crystal & space group & system & method & remark & result & observed \\
\hline
CsKNaUCl6 & F-43m & - & r²SCAN & - & highest spin magnetic moment among all atomic sites 2.907 Bohr magnetons & - \\
Ti-Ni-Zn-Al compound TiNi$_{2}$ZnAl$_{4}$ & I4/mmm & - & r²SCAN+SOC & - & DOS within ~0.4 eV of E$_{F}$ 0.404 states/eV per atom & - \\
A15 V$_{3}$Ge & Pm$\bar{3}$n & - & PBEsol+DMFT & - & theoretical E$_{gap}$ 0.00 eV & band gap = 0 eV (a metal, no gap) \\
Sc4PSe2S & P2/m & neutral Sc vacancy (next to 2 P, 1 S and 3 Se), 32-atom cell, from the pure elements & GGA-PBEsol & - & defect formation enthalpy ΔH$_{f}$ 2.33 eV & - \\
platinum gallium silicide (PtGaSi) & - & (101) slab, about 10 Å thick (on the ordered crystal's own axes), with Al for the outermost Ga & MS-PBEl & - & WF 4.57 eV & - \\
Ni-Zn compound Ni$_{4}$Zn & I4/m & - & MACE-MPA-0 (machine-learned potential) & - & volume 11.3 Å3/atom & - \\
Mg8C8GeN15 & C2/m & far pair & PET-OMat-S (machine-learned potential) & - & binding energy E$_{b}$ of the defect pair (negative for attraction) 0.017 eV & - \\
Pt-Ni-Cu compound PtNiCu$_{2}$ & I4/mmm & neutral Cu vacancy ($\mathrm{V_{Cu}}$), 32-atom cell & HISS & doubtful: the cells may be in different spin or electronic states, so their differences needn't come from the stated change & DOS within ~0.4 eV of E$_{F}$ 0.246 states/eV per atom & - \\
HgCu$_{2}$SiSe$_{2}$Te$_{2}$(110) surface & Fmm2 & 5.9 Å film & GGA-PBEsol & - & WF 5.26 eV & - \\
zirconium iridium antimonide (Zr$_{10}$IrSb$_{5}$) & C2 & - & HSE & - & DOS within ~0.4 eV of E$_{F}$ 0.565 states/eV per atom & - \\
WCrFeAl & F-43m & (110) surface, 6.2 Å film & HSE & - & net magnetic moment μ 1.16 μB per atom & - \\
Mo$_{2}$Se$_{3}$Te & Pm & 2D form, 1 layer & r²SCAN+rVV10 & doubtful & IP 5.39 eV & - \\
β-InSe & P6$_{3}$/mmc & neutral In vacancy ($\mathrm{V_{In}}$), 32-atom cell, Se-rich & r²SCAN+D3(BJ) & - & defect formation enthalpy ΔH$_{f}$ 1.65 eV & - \\
Cu2ZnSiSe4 & Pmn21 & - & BEEF-vdW & - & theoretical maximum gap around the Fermi energy 0.636 eV; theoretical energy gap between occupied and unoccupied states 0.636 eV & band gap = 2.2 eV (orthorhombic, wurtzite-derived) \\
cubic BiK$_{3}$ & Fm$\bar{3}$m & Sb at the Bi position ($\mathrm{Sb_{Bi}}$), 1 in 8 & r²SCANh & - & theoretical maximum gap around the Fermi energy 1.122 eV; theoretical energy gap between occupied and unoccupied states 1.122 eV & - \\
Zn2HgS3 & Cmc21 & - & GGA-PBEsol & - & shear sound speed (polycrystalline) 2.189 km s⁻¹; Debye temperature (elastic) 265.0 K & - \\
Ti3Ru & Fm-3m & (110) surface, 11.0 Å film & BLYP & - & net magnetic moment μ 0.27 μB per atom & - \\
Au$_{2}$GeBi$_{2}$ & P$\bar{1}$ & - & GGA-PBEsol & - & volume 22.9 Å3/atom & - \\
hexagonal perovskite Nb$_{4}$Ba$_{5}$O$_{15}$ & - & Ca at the Nb position ($\mathrm{Ca_{Nb}}$) (3-fold site), 1 in 4 & WC & - & cell spin magnetic moment 3 Bohr magnetons; highest spin magnetic moment among all atomic sites 0.825 Bohr magnetons & - \\
Ru-Ir compound RuIr$_{4}$ & R$\bar{3}$m & (10$\bar{1}$1) face, 7.0 Å film & PET-OMAD-S (machine-learned potential) & - & E$_{surf}$ 3.10 J/m2 & - \\
Ti-Au compound TiAu$_{2}$ & I4/mmm & - & GGA-PBEsol & - & DOS within ~0.4 eV of E$_{F}$ 0.686 states/eV per atom; degree of spin polarisation around E$_{F}$ 19.18 %; highest spin magnetic moment among all atomic sites 0.240 Bohr magnetons & - \\
potassium sodium iridium hydride (K$_{2}$NaIrH$_{6}$) & Fm$\bar{3}$m & (110) face, 11.3 Å film & MVS & - & conduction band minimum below the vacuum level 1.39 eV & - \\
strontium iridium nickel oxide (Sr$_{2}$IrNiO$_{6}$) & I4/m & (100) face, 8.2 Å film & r²SCAN & - & DOS within ~0.2 eV of E$_{F}$ 0.246 states/eV per atom; degree of spin polarisation around E$_{F}$ -4.17 %; highest spin magnetic moment among all atomic sites 1.613 Bohr magnetons & - \\
lanthanum yttrium nitride (LaY$_{5}$N$_{6}$) & C2/m & - & r²SCAN & doubtful & average electron effective mass 0.21 mₑ & - \\
Ru-Pt-Ag-Al compound RuPtAgAl & F$\bar{4}$3m & neutral Al antisite on the Ag site ($\mathrm{Al_{Ag}}$), 32-atom cell, from the pure elements & r²SCAN & - & defect formation enthalpy ΔH$_{f}$ -3.79 eV & - \\
Zr$_{5}$Si$_{3}$N & P$\bar{3}$1m & neutral N vacancy ($\mathrm{V_{N}}$), 54-atom cell, from the pure elements & GGA-PBEsol & - & defect formation enthalpy ΔH$_{f}$ 3.28 eV & - \\
Nb-Cu compound NbCu$_{2}$ & P6/mmm & - & GGA-PBEsol & - & heat of formation -0.03 eV/atom & - \\
In2BP3 & I-4m2 & - & MACE-MPA-0 (machine-learned potential) & without LO-TO splitting & highest Γ-point phonon frequency 455 1/cm & - \\
Mo$_{2}$Nb$_{2}$CN$_{3}$ & P2/m & - & PET-MAD-S 1.6 (machine-learned potential) & - & heat of formation -0.74 eV/atom & - \\
Ge$_{5}$Si$_{11}$ & Cm & neutral Si vacancy ($\mathrm{V_{Si}}$) (site 3 of 11), 32-atom cell & GGA-PBEsol & - & theoretical energy gap between occupied and unoccupied states 0.000 eV & - \\
SnHfS$_{3}$Se & Imm2 & P at the S position ($\mathrm{P_{S}}$) (site 1 of 3), 1 in 12 & SCAN & doubtful: it includes the strain energy of another functional's geometry & energy of substitution 2.66 eV & - \\
SnPt3Se8 & C2/m & neutral Se vacancy (site 3 of 4), 24-atom cell, from the pure elements & HSE & doubtful: it includes the strain energy of another functional's geometry & defect formation enthalpy ΔH$_{f}$ 2.05 eV & - \\